Calculated properties

Crystal	Symmetry	System	Functional	Remark	Result	experiment
GeS2	-	sheet, +3% uniaxial strain in its plane, at right angles to a shortest lattice vector, other dimensions held	HSE06@PBE	-	electron affinity χ 4.07 eV	-
1T'-MoTe₂	-	+1.5% (001) biaxial strain	DFT-LDA	-	DOS within ~0.4 eV of E_F 0.390 states/eV per atom	-
CaF₂	Fm-3m, #225	-0.5% uniaxial strain parallel to [001]	PBE0@PBE	-	calculated band gap 9.99 eV	unstrained CaF2 (Fm-3m): optical gap = 11.11 eV (single crystal, synchrotron normal-incidence reflectance)
GaAlB₂N₄	P3m1, #156	-0.75% (0001) biaxial strain	GGA-PBEsol	-	calculated direct band gap 2.682 eV	-
LaCuOS	P4/nmm, #129	+3% uniaxial strain parallel to [110]	HSEsol	-	calculated direct band gap 2.767 eV	unstrained LaCuOS (ZrCuSiAs type, P4/nmm): band gap = 3.1 eV
Na3NbO8	I-42m	-	MACE-MPA-0 (machine-learned potential)	-	lowest Γ-point phonon frequency excluding acoustic modes (imaginary reported as negative) -33.13 cm^-1	-
Si₂CGe	Cm, #8	+1.2% uniaxial strain parallel to [100]	GGA-PBEsol	-	DOS within ~0.4 eV of E_F 0.174 states/eV per atom; strain-induced change in total energy 1.256 meV per atom; uniaxial stress (tension positive) 1.944 GPa	-
antiperovskite Sr₃NSb	Pm-3m, #221	-	DFT-LDA	without LO-TO splitting	maximum zone-center phonon frequency (no LO-TO splitting) 265 cm^-1	-
Hg₂AuBi	F-43m, #216	-	PET-OMat-S (machine-learned potential)	-	elastic modulus C11 43.57 GPa; elastic modulus C12 52.99 GPa; elastic modulus C44 -13.60 GPa	-
Mg₂SnSiO₆	R3, #146	+2.25% equibiaxial strain in (10-10), other strain components zero	rigid-ion Morse (force field)	-	strain-induced change in total energy 10.74 meV per atom; mean biaxial stress (tension positive) 6.796 GPa	-
YAl₂	Fd-3m, #227	+0.5% (001) biaxial strain	GGA-PBE	-	mass per unit volume 3.857 g/cm3; mean NN distance 2.946 Å; minimum first-shell distance around Al 2.788 Å; maximum distance from Al to its first-shell neighbors 2.798 Å; ε_⊥ (normal to the (001) plane) -0.192 %	unstrained YAl2 (Fd-3m): density = 3.933 g/cm³ (X-ray density)
chalcopyrite CuInSe₂	I-42d, #122	-	MACE-MPA-0 (machine-learned potential)	without LO-TO splitting	maximum zone-center phonon frequency (no LO-TO splitting) 198 cm^-1	highest zone-centre phonon = 212 cm⁻¹ (unpolarised far-infrared reflectivity)
Pb₂FeBiO₆	P4/mmm, #123	-	GGA-PBEsol	-	highest spin moment of any atom 3.015 μ_B	-
SbAgSn₂Al₂	P-6m2, #187	-	GGA-PBEsol	doubtful: it includes the strain energy of another functional's geometry	E_form 0.16 eV per atom	-
SrGeTeS6	P-31c	-	PET-OMAD-S (machine-learned potential)	-	mean atomic volume 24.4 Å³ per atom	-
KNbH3	Pm-3m	+2% biaxial strain in the (111) plane	PET-OMAD-S (machine-learned potential)	without LO-TO splitting	maximum zone-center phonon frequency (no LO-TO splitting) 1344 cm^-1	-